Calculations on Cu2MgSiS4 (space group I-42m, no. 121) with N12 yield a formation energy of -0.7 eV/atom. With PBEsol, we obtain for Sr3Tl (space group P4/mmm) a formation energy of -0.2 eV/atom. With rev-vdW-DF2, we obtain for TiZrHfS3Se3 (space group Cm, no. 8) an onset energy of strong light absorption (abs. coeff. 10/μm) of 1.099 eV, a spectral reflectance at 589 nm of 41.41 %, a refractive index at 589 nm of 2.463, an extinction coefficient at 589 nm of 2.196, a refractive index at 193 nm of 1.719 and an extinction coefficient at 193 nm of 1.784. With PET-MAD-S 1.6 (machine-learned potential), we obtain for chalcopyrite MgSiP2 a mean atomic volume of 21 Å³ per atom. Measurements on it find a volume of 20.65 Å³/atom (diffraction). Calculations on Hg3Pt3La2 (space group Amm2, no. 38) with LDA yield an electronic density of states near the Fermi level (within about 0.2 eV) of 0.516 states/eV per atom. Calculations on Si3GeC4 (space group Cm, no. 8) (Cm ordered phase, 33% dissimilar pairs) with WC (remark: doubtful: it includes the strain energy of another functional's geometry) yield an energy measured from that of the Cm ordering with an unlike-pair fraction of 42% of -0.673 meV per atom. With PET-OMat-S (machine-learned potential), we obtain for Au3Ge (space group Imm2, no. 44) (remark: without LO-TO splitting) a top zone-centre optical mode of 178 1/cm. Calculations on Ni5Si (space group Cmmm, no. 65) with OFR2 yield a net magnetic moment μ of 0.2 μ_B/atom. Calculations on NiPt2Ti3Si3 (space group P3m1, no. 156) with PET-OMat-S (machine-learned potential) yield a bulk modulus B of 159 GPa. With PBEsol, we obtain for Au2C2N2SeS (space group Pm, no. 6) a first-shell ⟨d⟩ at the Au site of 2.000 angstrom. With PET-OMat-S (machine-learned potential), we obtain for LuScCu2Si2 (space group P-6m2) a formation energy of -0.6 eV/atom. With r2SCAN, we obtain for Pd6Si (space group P4/mmm) (at 6 GPa) a relative volume variation of -3.055 %.